Computed values

HSE06 hybrid DFT gives BaOsN3 (barium osmium nitride) (space group Pmc21, orthorhombic) (cell parameters taken from BaFeN3) a calculated band gap of 0.0 eV.

HSEsol predicts that Rh2La2MgLiSi4 (space group C222, orthorhombic) has a calculated band gap of 0.0 eV.

rev-vdW-DF2 predicts that SnSiC2 (space group Pmm2, orthorhombic) has a calculated band gap of 0.0 eV.

evGW0@PBEsol gives a 2D form of WMo2S6 (tungsten molybdenum sulfide) (isotropic in-plane strain of +4.5%) a calculated band gap of 1.8 eV.

HSE06 hybrid DFT predicts that W3Nb3Pt2 (space group Pmm2) has a calculated band gap of 0.0 eV.

GGA-PBEsol predicts that Mg3Nb6O11 (magnesium niobium oxide) (space group P-3m1, trigonal) has a calculated band gap of 0.2 eV.

r2SCAN0+SOC gives SnMg3SeTe3 (space group R3m, rhombohedral) a calculated band gap of 1.4 eV.

HSE06 hybrid DFT predicts that W4Mn3 intermetallic (space group R-3m, rhombohedral) has a calculated band gap of 0.0 eV.

HSE06 hybrid DFT gives MgCuAgI4 (magnesium copper silver iodide) (space group C2, monoclinic) a calculated band gap of 3.3 eV.

HISS gives Ca2Sr2Si3GeN4 (space group Pm, monoclinic) a calculated band gap of 0.0 eV.

N12 predicts that AgAuIn3 intermetallic (space group P2/m, monoclinic) has a calculated band gap of 0.0 eV.

BLYP predicts that AuCuIn2Bi4 intermetallic (space group P3m1, trigonal) has a calculated band gap of 0.0 eV.

sX-LDA predicts that SnO (space group Pnma) has a calculated band gap of 1.9 eV. In the lab, SnO (P4/nmm) shows a band gap of 0.7 eV (indirect, optical absorption).

vdW-DF2 gives La3AuN3 (lanthanum gold nitride) (space group P4/mmm, tetragonal) a calculated band gap of 0.0 eV.

HSE06 hybrid DFT predicts that SrPbMo2O8 (space group I-4) has a calculated band gap of 4.4 eV.

rev-vdW-DF2 gives 1T-molybdenum diselenide a calculated band gap of 0.0 eV. When MoSe2 (2H, P63/mmc) is measured, the band gap is 1.1 eV (indirect, bulk).

HSE06 hybrid DFT predicts that ZnCd6S2Se5 (space group R3m, rhombohedral) ((0001) in-plane biaxial strain of -1.2%) has a calculated band gap of 1.6 eV.

HISS gives calcium iridate (space group P6322, hexagonal) ((0001) in-plane biaxial strain of +1%) a calculated band gap of 0.0 eV. In the lab, unstrained CaIrO3 (post-perovskite, Cmcm) shows a band gap of 0.34 eV (resistivity).

HSE06+D3(BJ) gives C20F14N4 (space group P-1) (at 3 GPa) a calculated band gap of 2.4 eV.

GW (G₀W₀@PBE) predicts that C4H6O2 (space group P21/c, monoclinic) has a calculated band gap of 8.6 eV.

HSE06 hybrid DFT predicts that CdGeI4 (space group C2/m) has a calculated band gap of 2.7 eV.

PBEsol+DMFT gives Fe2CoB2 (iron cobalt boride) (space group P4/mbm, tetragonal) a calculated band gap of 0.0 eV.

HSE06 hybrid DFT gives YCoZn4 intermetallic (space group F-43m, cubic) (7.5 GPa) (remark: doubtful: the gap is so narrow that the bands may be crossed or inverted) a calculated band gap of 0.1 eV.

DSH+SOC gives C8H20Cu2I2N4S4 (space group P-1) a calculated band gap of 4.9 eV.